Computed values

At the SevenNet-0 (machine-learned potential) level, FeCl3 (Pm-3m) (at 6 GPa) shows a volume of 21 Å³ per atom. In experiments on FeCl3 (R-3) at ambient pressure, the volume is 23.04 Å³/atom (diffraction).
According to DFT (PBEsol), MnFeCo4Ni2 (P3m1) (+1% biaxial strain in the (0001) plane) has a net moment of 1.1 μB per atom.
At the PET-MAD-S 1.6 (machine-learned potential) level, TiPdAgAl (F-43m) (remark: without LO-TO splitting) shows a top optical phonon of 280 cm⁻¹.
According to HSE06@PBE, a two-dimensional structure of BiSbTe3 (+0.75% biaxial strain in its plane) has a calculated smallest direct gap of 1.398 eV.
According to DFT (PBE), tetragonal perovskite PbTiO3 has a volume of 14 Å³ per atom. When it is measured, the volume is 12.67 Å³/atom (158 K, diffraction).
According to r2SCAN meta-GGA, clausthalite (PbSe) (-2% biaxial strain in the (001) plane) has an energy relative to the unstrained cell of 11.48 meV/atom and a mean in-plane stress, positive in tension of -3.197 GPa.
According to PET-OMat-S+D3(BJ) (machine-learned potential), Hf3Si3P8 (C2) has a bulk modulus of 77 GPa.
According to HSE06@PBE, Lu2Se3 (R-3c) (on the lattice of Lu2S3) has a calculated smallest direct gap of 2.817 eV.